First-principles data

| Formula | Symmetry | System | Functional | Result | measured |
|---|---|---|---|---|---|
| tetragonal Cd2 S1 Se1 | I4$_{1}$/amd | (001) plane strained biaxially by -1.5% | r2SCAN meta-GGA | length of lattice vector a 5.492 angstrom; unit-cell parameter c 11.27 angstrom; density 6.563 g/cc; average nearest-neighbor distance ⟨d$_{NN}$⟩ 2.734 angstrom; shortest Cd nearest-neighbour distance 2.730 angstrom; longest Cd–neighbour distance in the first coordination sphere 2.905 angstrom | - |
| rhombohedral Cd1 Ga4 Sb4 Se1 | R3m | - | r2SCAN meta-GGA | length of lattice vector a 4.333 angstrom; unit-cell parameter c 53.23 angstrom; density 5.509 g/cc; average nearest-neighbor distance ⟨d$_{NN}$⟩ 2.616 angstrom | - |
| orthorhombic Ge1 Zr1 | Cmcm | (001) plane strained biaxially by +1.5% | r2SCAN meta-GGA | length of lattice vector a 3.887 angstrom; lattice constant b 10.30 angstrom; unit-cell parameter c 3.818 angstrom; density 7.123 g/cc; average nearest-neighbor distance ⟨d$_{NN}$⟩ 2.702 angstrom; shortest Zr nearest-neighbour distance 2.768 angstrom | - |
| tetragonal Al5 As1 N4 | I-4m2 | - | r2SCAN meta-GGA | length of lattice vector a 3.253 angstrom; unit-cell parameter c 23.20 angstrom; density 3.597 g/cc; average nearest-neighbor distance ⟨d$_{NN}$⟩ 1.964 angstrom | - |
| tetragonal Al2 In1 N4 Y1 | I-4 | - | r2SCAN meta-GGA | length of lattice vector a 4.847 angstrom; unit-cell parameter c 9.012 angstrom; density 4.922 g/cc; average nearest-neighbor distance ⟨d$_{NN}$⟩ 1.981 angstrom | - |
| tetragonal Ca1 Sb1 Sn2 | P4/mmm | (001) plane strained biaxially by -4.5% | r2SCAN meta-GGA | length of lattice vector a 4.432 angstrom; unit-cell parameter c 5.410 angstrom; density 6.240 g/cc; average nearest-neighbor distance ⟨d$_{NN}$⟩ 3.134 angstrom; shortest Ca nearest-neighbour distance 3.134 angstrom; longest Ca–neighbour distance in the first coordination sphere 3.497 angstrom | - |
| alpha-SnS | Pnma | - | r2SCAN meta-GGA | length of lattice vector a 11.38 angstrom; lattice constant b 3.958 angstrom; unit-cell parameter c 4.548 angstrom; density 4.887 g/cc; average nearest-neighbor distance ⟨d$_{NN}$⟩ 2.634 angstrom; shortest S nearest-neighbour distance 2.634 angstrom | a = 11.188, b = 3.977, c = 4.318 Å (295 K, powder XRD, on the paper's own axes), density = 5.08 g/cm³ (288 to 298 K) |
| hexagonal Br1 H1 I1 Y1 | P6$_{3}$mc | uniaxial [0001] strain of +2% | HSE06+D3 | length of lattice vector a 3.896 angstrom; unit-cell parameter c 15.39 angstrom; density 4.869 g/cc; average nearest-neighbor distance ⟨d$_{NN}$⟩ 2.625 angstrom; shortest Y nearest-neighbour distance 2.250 angstrom; longest Y–neighbour distance in the first coordination sphere 2.250 angstrom | - |
| tetragonal In2 Mg2 Sr1 | I4/mmm | - | DFT (PBEsol) | length of lattice vector a 4.691 angstrom; unit-cell parameter c 12.58 angstrom; density 4.388 g/cc; average nearest-neighbor distance ⟨d$_{NN}$⟩ 3.023 angstrom | - |
| trigonal Cl6 Cs2 Zr1 | P-3m1 | - | HSE06 hybrid DFT | length of lattice vector a 7.416 angstrom; unit-cell parameter c 6.229 angstrom; density 3.188 g/cc; average nearest-neighbor distance ⟨d$_{NN}$⟩ 2.748 angstrom; shortest Zr nearest-neighbour distance 2.472 angstrom; longest Zr–neighbour distance in the first coordination sphere 2.472 angstrom | Cl6 Cs2 Zr1 (cubic, Fm-3m): density = 3.33 g/cm³ |
| orthorhombic K2 Pt1 S2 | Immm | - | r2SCAN meta-GGA | length of lattice vector a 3.617 angstrom; lattice constant b 7.106 angstrom; unit-cell parameter c 9.402 angstrom; density 4.637 g/cc; average nearest-neighbor distance ⟨d$_{NN}$⟩ 2.728 angstrom; average distance from S to its 2 nearest neighbors 2.373 angstrom | a = 3.59 Å (diffraction, on the paper's own axes) |
| monoclinic B1 Cl1 Mg2 N2 | C2/c | - | r2SCAN meta-GGA | length of lattice vector a 9.038 angstrom; lattice constant b 6.489 angstrom; unit-cell parameter c 6.505 angstrom; density 2.282 g/cc; average nearest-neighbor distance ⟨d$_{NN}$⟩ 1.763 angstrom; conventional-cell β 110.3 ° | B1 Cl1 Mg2 N2 (orthorhombic): density = 2.385 g/cm³ (powder, X-ray density) |